DFT results

ScAlO$_3$ [P6$_3$/mmc, No. 194]
functional: r2SCAN+U
volume per atom: 10 Å³/atom
experiment: ScAlO3 (Pnma): volume = 9.30 Å³/atom (293 K, diffraction)

Mn$_2$PdGa$_8$ [P4/mmm, No. 123]
functional: r2SCAN
volume per atom: 17 Å³/atom

CuNi$_2$CrO$_6$ [P2$_1$/m, No. 11]
functional: r2SCAN+U
volume per atom: 10 Å³/atom

PdZrF8 [P-1]
functional: r2SCAN+rVV10
volume per atom: 13 Å³/atom

Mg$_2$MnNi$_4$Al [I4/mmm, No. 139]
functional: r2SCAN
volume per atom: 13 Å³/atom

WMo2N6 [P63/mmc]
functional: r2SCAN
volume per atom: 9 Å³/atom

LiBeSbO4 [Pnma]
functional: r2SCAN+rVV10
volume per atom: 9 Å³/atom

BaGe$_2$O$_4$ [Pnma, No. 62]
functional: r2SCAN
volume per atom: 17 Å³/atom

SrTi$_2$H$_6$ [Pnma, No. 62]
functional: r2SCAN
volume per atom: 10 Å³/atom

Cu$_2$FeGa$_3$O$_8$ [C2/m, No. 12]
functional: r2SCAN+U
volume per atom: 10 Å³/atom

Al$_2$Sn$_2$O$_5$ [Ccc2, No. 37]
functional: r2SCAN+rVV10
volume per atom: 16 Å³/atom

Fe$_{11}$O$_{16}$ [Cc, No. 9]
functional: r2SCAN+U
volume per atom: 11 Å³/atom

ZrSe$_4$ [P4/mcc, No. 124]
functional: r2SCAN+rVV10
volume per atom: 25 Å³/atom

Al$_4$SiC$_4$ [Pnma, No. 62]
functional: r2SCAN
volume per atom: 11 Å³/atom
experiment: Al4SiC4 (P63mc): volume = 11.20 Å³/atom (298 K, diffraction)

Sr$_3$MnO$_4$ [Pmmm, No. 47]
functional: r2SCAN
volume per atom: 15 Å³/atom

ordered Zr$_{0.5}$Ti$_{0.5}$Mn$_2$ [F$\bar{4}$3m, No. 216], no spin
functional: r2SCAN
volume per atom: 13 Å³/atom

HfNb2O5 [P-1]
functional: r2SCAN
volume per atom: 14 Å³/atom

BeSi$_2$Sb$_2$ [R$\bar{3}$m, No. 166]
functional: r2SCAN+rVV10
volume per atom: 22 Å³/atom

Ni$_2$Fe$_3$GaO$_8$ [R3m, No. 160]
functional: r2SCAN+U
volume per atom: 11 Å³/atom

BaWC2 [P1]
functional: r2SCAN+rVV10
volume per atom: 19 Å³/atom

Li$_6$TiSi [P4/nmm, No. 129]
functional: r2SCAN
volume per atom: 19 Å³/atom

LiMnSb [P4/nmm]
functional: r2SCAN+rVV10
volume per atom: 22 Å³/atom

TiTeF$_8$ [P2$_1$/c, No. 14]
functional: r2SCAN+rVV10
volume per atom: 14 Å³/atom

Ti$_3$OsIr [I4mm, No. 107]
functional: PBEsol
volume per atom: 15 Å³/atom